DFT results

Calculations on CsBiPtO3 (C2/m) with HSE06 yield a calculated E$_{g}$ of 2.6 eV.

With HSE06, we obtain for ZnNH (P2$_{1}$3, #198) a calculated E$_{g}$ of 3.0 eV.

With HSE06, we obtain for TlInBr2 (Pmma) a calculated E$_{g}$ of 1.8 eV.

With HSE06, we obtain for BiAlO$_{4}$ (I4$_{1}$md, #109) a calculated E$_{g}$ of 1.3 eV.

With r2SCAN, we obtain for Nb$_{6}$SiTe (Pm$\bar{3}$, #200) a calculated E$_{g}$ of 0.0 eV.

Calculations on CuZn$_{2}$GaTe$_{4}$ (P$\bar{4}$2m, #111) with HSE06 yield a calculated E$_{g}$ of 1.0 eV.

Calculations on Na$_{2}$Al$_{2}$O(BO$_{3}$)$_{2}$ (C2, #5) with r2SCAN yield a calculated E$_{g}$ of 5.0 eV.

Experimentally, SrAl2O4 (P21) has an optical gap of 6.5 eV (onset of fundamental absorption in VUV spectra). Calculations on alpha-SrAl$_{2}$O$_{4}$ with r2SCAN yield a calculated E$_{g}$ of 4.9 eV.